α-MnMoO₄ / DFT (r2SCAN) / atomisation energy per atom 5.49 eV atom⁻¹
K₂SiO₃ (space group #14) / vdW-DF2 / lattice parameter along the a axis 6.359 Å / unit-cell edge length b 12.946 Å / c lattice constant 15.991 Å / lattice parameter β 107.40 °
CsTmCdTe₃ (space group #63) / DFT (PBEsol) / volume per atom 35.6 Å3/atom [observed: volume = 36.54 Å³/atom (293 K, diffraction)]
Li₂B₄O₇ (space group #110) / r²SCAN0, Reuss's bound, as under hydrostatic pressure / incompressibility 39 GPa
K₂EuSiSe₅ (space group #14) / HSEsol / volume per atom 27.9 Å3/atom [observed: volume = 28.44 Å³/atom (171 K, diffraction)]
EuB₆ (space group #221) / optB86b-vdW / elastic modulus C33 442 GPa / elastic modulus C44 63.8 GPa / elastic modulus C66 63.8 GPa [observed: C44 = 60 GPa (single crystal, 200 K, ultrasonic)]
rock-salt YS / DFT (PBEsol) / elastic modulus C33 259 GPa / elastic modulus C44 23.8 GPa / elastic modulus C66 23.8 GPa [observed: C44 = 30 GPa]
Sr₂CuO₂Cl₂ (space group #139) / B3LYP / lattice parameter along the a axis 3.996 Å / c lattice constant 16.519 Å [observed: a = 3.972, c = 15.613 Å (K2NiF4-type body-centred tetragonal, 300 K, neutron diffraction)]